[PET-OMat-S (machine-learned potential)] Ta4WV [P4/mmm]: heat of formation = -0.02 eV/atom
[HISS+SOC] Ta8AlGaGe2 [P422], (001) in-plane biaxial strain of +2.4%, no out-of-plane cell relaxation: D(E) averaged from about 0.4 eV below to about 0.4 eV above EF = 0.397 states/eV per atom, strain-induced change in total energy = 30.17 meV atom⁻¹, average of the two in-plane principal stresses (tension taken as positive) = 11.40 GPa
[r2SCAN meta-GGA] LuZrF6 [Fm-3m]: D(E) averaged from about 0.2 eV below to about 0.2 eV above EF = 1.167 states/eV per atom
[DFT (PBEsol)] W2GaSi3 [P4mm]: heat of formation = -0.31 eV/atom
[DFT (PBEsol)] Hg2SSe [Pmn21]: calculated Eg = 0.00 eV
[r2SCAN meta-GGA] NbAuLi [Cmme] (remark: without LO-TO splitting): highest phonon wavenumber at q = 0 (without LO–TO splitting) = 350 cm-1
[DFT (PBEsol)] niobium gallium carbide MAX phase [P63/mmc], (11-20) in-plane biaxial strain of +2.4%, no out-of-plane cell relaxation: D(E) averaged from about 0.2 eV below to about 0.2 eV above EF = 0.453 states/eV per atom, strain-induced change in total energy = 21.53 meV atom⁻¹, average of the two in-plane principal stresses (tension taken as positive) = 9.529 GPa
[DFT (PBEsol)] RbK2TlI4 [P2/m]: lowest optical phonon frequency at Γ (imaginary shown as negative) = 22.57 cm-1, average high-frequency dielectric constant = 3.494, mean long-wavelength refractive index = 1.869
[DFT (PBEsol)] ZrNbAl6 [C2/m]: lowest optical phonon frequency at Γ (imaginary shown as negative) = 144.9 cm-1, EPC constant λ = 0.171, mean free path le of conduction electrons at 300 K = 13.90 nm
[r²SCAN+D3(BJ)] Ba4O3 [P-43m]: average electron effective mass = 0.32 mₑ
[r²SCAN+rVV10] SiO2 (silica) [Pnma]: atomic volume = 8.3 A^3/atom [experimental value: SiO2 (P3221): volume = 12.57 Å³/atom (diffraction)]
[DFT (PBEsol)] CsNaZrF6 [P312]: static dielectric constant = 5.6
[r²SCAN+rVV10] MnNiSe2 [P-4m2] (remark: doubtful: it relaxed to a cell whose proportions differ from the given one's by over 8%): incompressibility = 25 GPa
[HSE06 hybrid DFT] RbHS [Cmcm]: calculated Eg = 4.15 eV
[MS-B86bl] RuCoNiAl3 [P4mm], (001)-plane biaxial strain: -1%: D(E) averaged from about 0.2 eV below to about 0.2 eV above EF = 0.341 states/eV per atom, strain-induced change in total energy = 2.716 meV atom⁻¹, average of the two in-plane principal stresses (tension taken as positive) = -3.569 GPa
[r2SCAN meta-GGA] Zn2SnGeP4 [I-4]: atomic volume = 21.2 A^3/atom